First-principles data

A (1 1 0)-oriented surface of chalcopyrite MgSnP<sub>2</sub> (4.2 Å film) was studied in DFT-PBE, where its ionization potential (IP) equals 5.68 eV.

A (11-20)-oriented surface of rhombohedral MgZnO<sub>2</sub> [R3m, #160] (6.5 Å film) was studied in hybrid DFT (HSE06), where its calculated VBM–CBM gap equals 3.67 eV. In experiments on Mg0.5Zn0.5O (alloy), the band gap is 4.5 eV (film).

Within PET-OMAD-S (machine-learned potential), a (11-20) slab of TlVC2 [R3m] (5.2 Å film) is found to have a γ<sub>surf</sub> of 1.41 J/m2.

petříčekite (CuSe<sub>2</sub>) was studied in DFT-PBEsol, where its formation energy equals -0.11 eV/atom. As measured, CuSe2 (Pnnm) has a formation enthalpy of -43.1 kJ/mol (at 298 K, by calorimetry).

Within DFT-PBE, orthorhombic BaSrHfTiO<sub>6</sub> [Pmmm, #47] (remark: doubtful: it includes the strain energy of another functional's geometry) is found to have a formation energy of -3.17 eV/atom.

A (1 1 1)-oriented surface of fluorite CaF<sub>2</sub> (9.6 Å film) was studied in HSE06@PBE, where its calculated VBM–CBM gap equals 8.64 eV. As measured, bulk CaF2 (Fm-3m) has a band gap of 12.0 eV (298 K).

A (1 1 0)-oriented surface of cubic PtIn<sub>2</sub> [Fm-3m, #225] (9.0 Å film) was studied in PET-OMAD-S (machine-learned potential), where its γ<sub>surf</sub> equals 0.96 J/m2.

tetragonal Fe<sub>2</sub>B [I4/mcm, #140] was studied in DFT-PBEsol, where its DOS within ~0.2 eV of E<sub>F</sub> equals 0.836 states/eV per atom, its near-E<sub>F</sub> spin polarization equals -11.35 % and its largest local magnetic moment (spin contribution) equals 1.683 μ_B. When it is measured, the ordered moment is 1.9 μB (tetragonal CuAl2-type, for Fe).